Computed values

compound, symmetry, system, expt., theory, remark, result
BaLu2Zr (11-20), P-6m2, 5.2-Å-thick slab, -, GGA-PBEsol, -, electronic DOS in a window of about ±0.2 eV centered on the Fermi energy 1.358 states/eV per atom
Ta2NbSi6, C222, -, -, LDA, -, electronic DOS in a window of about ±0.2 eV centered on the Fermi energy 0.359 states/eV per atom
Sc5N4P (001), I4/m, 7.1-Å-thick slab, -, LDA, -, electronic DOS in a window of about ±0.2 eV centered on the Fermi energy 0.025 states/eV per atom
Si2CGe (11-20), P3m1, 10.3-Å-thick slab, -, GGA-PBEsol, -, electronic DOS in a window of about ±0.2 eV centered on the Fermi energy 0.192 states/eV per atom
MnP-type PdSi (100), Pnma, 16.6-Å-thick slab, -, GGA-PBEsol, -, electronic DOS in a window of about ±0.2 eV centered on the Fermi energy 0.352 states/eV per atom
PdTe2, P-3m1, "(11-20) surface, 6.1 Å film", -, GGA-PBE, -, electronic DOS in a window of about ±0.2 eV centered on the Fermi energy 0.400 states/eV per atom
VTaC2, P4/mmm, "(110) surface, 6.5 Å film", -, GGA-PBEsol, -, electronic DOS in a window of about ±0.2 eV centered on the Fermi energy 0.679 states/eV per atom
Ba2N (11-20), R-3m, 3.9-Å-thick slab, -, LDA, -, electronic DOS in a window of about ±0.2 eV centered on the Fermi energy 0.244 states/eV per atom
HfZrTiN3, Imm2, -, -, LDA, -, electronic DOS in a window of about ±0.2 eV centered on the Fermi energy 0.386 states/eV per atom
FeAl, Pm-3m, -, ordered moment = 0 μB (for Fe), GGA-PBE, -, electronic DOS in a window of about ±0.2 eV centered on the Fermi energy 1.111 states/eV per atom; mean Fermi speed 3.085 10⁵ m/s; spin polarisation of the electronic states near the Fermi level -75.17 %; maximum atom-resolved spin moment 0.749 μ_B
CoPtSi2, P21, "(001) surface, 4.7 Å film", -, GGA-PBEsol, doubtful, electronic DOS in a window of about ±0.2 eV centered on the Fermi energy 0.514 states/eV per atom
TaWO4 (010), Cmmm, 3.6-Å-thick slab, -, GGA-PBE, -, electronic DOS in a window of about ±0.2 eV centered on the Fermi energy 0.469 states/eV per atom
TiReSi, P-62m, -, -, r²SCAN, -, electronic DOS in a window of about ±0.2 eV centered on the Fermi energy 0.223 states/eV per atom
ordered Hf0.5Ti0.5Si2 (001), P2/c, 8.4-Å-thick slab, -, GGA-PBEsol, -, electronic DOS in a window of about ±0.2 eV centered on the Fermi energy 0.541 states/eV per atom
Pt, Fm-3m, "(111) surface, 15.9 Å film", -, GGA-PBE, -, electronic DOS in a window of about ±0.2 eV centered on the Fermi energy 1.868 states/eV per atom
Pt2AuAg (010), C2/m, 8.4-Å-thick slab, -, WC, -, electronic DOS in a window of about ±0.2 eV centered on the Fermi energy 0.788 states/eV per atom
FeB-type HfSi, Pnma, "(001) surface, 10.4 Å film", -, PW91, -, electronic DOS in a window of about ±0.2 eV centered on the Fermi energy 0.626 states/eV per atom
AgAl, R-3m, -, -, GGA-PBE, -, electronic DOS in a window of about ±0.2 eV centered on the Fermi energy 0.337 states/eV per atom; mean Fermi speed 10.19 10⁵ m/s
AgCuAl2, P4mm, "(110) surface, 8.0 Å film", -, GGA-PBEsol, -, electronic DOS in a window of about ±0.2 eV centered on the Fermi energy 0.372 states/eV per atom
TiSi, -, "(010) slab, thickness ≈ 8 Å, Hf substituted for the outermost Ti", -, LDA+SOC, -, electronic DOS in a window of about ±0.2 eV centered on the Fermi energy 0.627 states/eV per atom
Ta2NbC3, Immm, -, -, LDA, -, electronic DOS in a window of about ±0.2 eV centered on the Fermi energy 0.316 states/eV per atom
Nb2C (10-10), P-3m1, 16.3-Å-thick slab, -, GGA-PBE, -, electronic DOS in a window of about ±0.2 eV centered on the Fermi energy 0.630 states/eV per atom
rock-salt ScSb, Fm-3m, "(001) surface, 8.8 Å film", -, GGA-PBE, -, electronic DOS in a window of about ±0.2 eV centered on the Fermi energy 0.186 states/eV per atom
NiSe, P4/nmm, "ultrathin sheet, layer count 3", -, optB86b-vdW, -, electronic DOS in a window of about ±0.2 eV centered on the Fermi energy 1.230 states/eV per atom
TiGeSi, C2/c, "(001) surface, 6.5 Å film", -, GGA-PBE, -, electronic DOS in a window of about ±0.2 eV centered on the Fermi energy 0.977 states/eV per atom
Nb2Mn (0001), P-3m1, 11.4-Å-thick slab, -, LDA, doubtful, electronic DOS in a window of about ±0.2 eV centered on the Fermi energy 1.038 states/eV per atom
CoCu2, -, "(001) film, about 11 Å thick, with Ni for the outermost Cu", -, BLYP, -, electronic DOS in a window of about ±0.2 eV centered on the Fermi energy 1.161 states/eV per atom; spin polarisation of the electronic states near the Fermi level -71.35 %; maximum atom-resolved spin moment 1.607 μ_B
cementite-type Pd3P (010), -, 3.7-Å-thick slab, -, GGA-PBE, -, electronic DOS in a window of about ±0.2 eV centered on the Fermi energy 0.784 states/eV per atom
HfZrCN, P3m1, -, -, GGA-PBE, -, electronic DOS in a window of about ±0.2 eV centered on the Fermi energy 0.308 states/eV per atom; mean Fermi speed 5.193 10⁵ m/s
Ca2N (11-20), R-3m, 8.9-Å-thick slab, -, GGA-PBEsol, -, electronic DOS in a window of about ±0.2 eV centered on the Fermi energy 0.337 states/eV per atom
Co2NiSi6 (100), Immm, 7.5-Å-thick slab, -, LDA, -, electronic DOS in a window of about ±0.2 eV centered on the Fermi energy 0.530 states/eV per atom
ordered Zr0.5Ti0.5N (110), P4/mmm, 6.7-Å-thick slab, -, GGA-PBEsol, -, electronic DOS in a window of about ±0.2 eV centered on the Fermi energy 0.421 states/eV per atom